First-principles data

Crystal	Symmetry	Case	Theory	Remark	Result	experimental value
NaGaPH	Cmc2$_{1}$, no. 36	-	DFT (r2SCAN)	-	computed energy band gap 2.37 eV	-
LiCaAs (1 0 0) surface	P4/nmm, no. 129	10.5 Å thin film	hybrid DFT (HSE06)	-	computed energy band gap 1.36 eV	-
V$_{5}$CAs$_{3}$	P6$_{3}$/mcm, no. 193	Mo-for-vanadium substitution (8-fold site), 1/20 substitution	DFT-LDA	-	density of states N(E) averaged over approximately E$_{F}$ ± 0.4 eV 0.881 states/eV per atom	-
CrB-type YGe (1 0 0) surface	Cmcm, no. 63	4.2 Å thin film	optPBE-vdW	-	density of states N(E) averaged over approximately E$_{F}$ ± 0.2 eV 0.637 states/eV per atom	-
Zr$_{2}$Pt$_{2}$GaAl	P$\bar{6}$m2, no. 187	Hg-for-Ga substitution, 1/6 substitution	DFT (r2SCAN)	doubtful	energy of substitution 1.20 eV	-
Co$_{5}$NiCu$_{10}$	Amm2, no. 38	-	PET-OMat-S (machine-learned potential)	-	heat of formation 0.15 eV/atom	-
α′-Ga$_{2}$S$_{3}$	Cc, no. 9	-	TPSS	-	heat of formation -0.69 eV/atom	formation enthalpy -516 kJ/mol, or -1.07 eV/atom (298 K, thermochemical tables)
InGa4AlSb6	Cm	(010) surface, 19.6 Å film	BLYP	-	computed minimum direct band gap 0.556 eV	-